MS2 run on L12 Cu3Pd finished: E_form = -0.09 eV per atom
RPBE run on filled skutterudite Fe4CaSb12 finished: E_form = -0.11 eV per atom
BEEF-vdW run on Na3AlF6 (sodium hexafluoroaluminate) in #14 finished: E_form = -3.26 eV per atom; vs expt.: formation enthalpy -3.4258 eV/atom (298 K)
r²SCAN0 run on LaRu4Sb12 in Im-3 finished: E_form = -0.57 eV per atom
DFT-LDA run on CrCl2 in Pnnm finished: E_form = -0.97 eV per atom; vs expt.: formation enthalpy -94.5 kcal/mol (orthorhombic, 298 K)
HSE06+D3 run on Y-cesium tin iodide finished: E_form = -1.06 eV per atom
optB86b-vdW run on LiOH in P4/nmm finished: E_form = -1.62 eV per atom; vs expt.: formation enthalpy -487.5 kJ/mol (298 K, reaction-solution calorimetry)
r²SCAN0 run on spinel cadmium chromium sulfide finished: E_form = -1.15 eV per atom
revPBE run on ZrCa3Si2O9 in #14 finished: E_form = -2.98 eV per atom
optB88-vdW run on Fe2VSn in Fm-3m finished: E_form = -0.02 eV per atom
SCAN run on Heusler SnZrPd2 finished: E_form = -0.80 eV per atom
revTPSS run on Nb3CuO8 in #14 finished: E_form = -2.29 eV per atom
HSEsol run on stibiocolumbite (NbSbO4) finished: E_form = -2.22 eV per atom
HSE06+D3 run on TbFeO3 (terbium orthoferrite) in #62 finished: E_form = -2.84 eV per atom; vs expt.: formation enthalpy -1372 kJ/mol (298.15 K, solid-state electrochemical cells and DSC)
BEEF-vdW, with its ensemble's spread run on Sr(OH)2 in Pnma finished: E_form = -1.85 eV per atom; vs expt.: formation enthalpy -1.989 eV/atom (298 K)
BEEF-vdW run on perovskite calcium stannate finished: E_form = -2.27 eV per atom
rVV10 run on NaCl-type lanthanum monotelluride finished: E_form = -1.54 eV per atom; vs expt.: formation enthalpy -279.2 kJ/mol (298 K, Knudsen effusion mass spectrometry)
B3LYP run on monoclinic germanium phosphide (remark: it relaxed far from the starting structure) finished: E_form = -0.04 eV per atom; vs expt.: formation enthalpy -21 kJ/mol (298.15 K)
revPBE+D3 run on Nb5Si3 in I4/mcm finished: E_form = -0.80 eV per atom; vs expt.: formation enthalpy -485.3 kJ/mol (298 K)
revPBE+D3 run on pseudowollastonite-type strontium metasilicate finished: E_form = -3.00 eV per atom; vs expt.: formation enthalpy -1601 kJ/mol (298 K)
r²SCAN, corrected for spin-orbit coupling run on tetragonal diplatinum silicide finished: E_form = -0.73 eV per atom; vs expt.: formation enthalpy -213 kJ/mol (298 K)
RPBE run on rocksalt ytterbium monoselenide finished: E_form = -1.83 eV per atom; vs expt.: formation enthalpy -443.9 kJ/mol (298 K)
PET-OMat (a learned potential that was trained on PBE), at its own relaxed structure and not DFT's run on sigma-AlTa2 finished: E_form = -0.24 eV per atom; vs expt.: formation enthalpy -34.2 kJ/mol (298 K, Knudsen effusion mass spectrometry)
AM05 run on half-Heusler titanium cobalt antimonide finished: E_form = -0.70 eV per atom
SCAN run on HoPt3 in Pm-3m finished: E_form = -1.19 eV per atom
GGA-PBEsol run on Cu3SbSe3 in #62 finished: E_form = -0.12 eV per atom; vs expt.: formation enthalpy -164 kJ/mol (powder, 298 K, EMF)
BLYP run on MnCoNiLi3O6 in #5 finished: E_form = -1.72 eV per atom
RPBE run on BaSi2O5 (barium disilicate) in #62 finished: E_form = -2.78 eV per atom; vs expt.: formation enthalpy -609 kcal/mol (298 K)
PBE0 run on Tl2Hg3S4 in C2/c finished: E_form = -0.31 eV per atom
rev-vdW-DF2 run on CdCl2-type CoCl2 in R-3m finished: E_form = -0.70 eV per atom; vs expt.: formation enthalpy -313 kJ/mol (CdCl2 type)
PET-MAD (a learned potential that was trained on r²SCAN), at its own relaxed structure and not DFT's run on rocksalt scandium nitride in #225 finished: E_form = -2.20 eV per atom; vs expt.: formation enthalpy -285 kJ/mol (298 K)
HSE06+D3 run on FeCaSi2O6 in #15 finished: E_form = -2.83 eV per atom; vs expt.: formation enthalpy -2849.2 kJ/mol (hedenbergite, 298 K)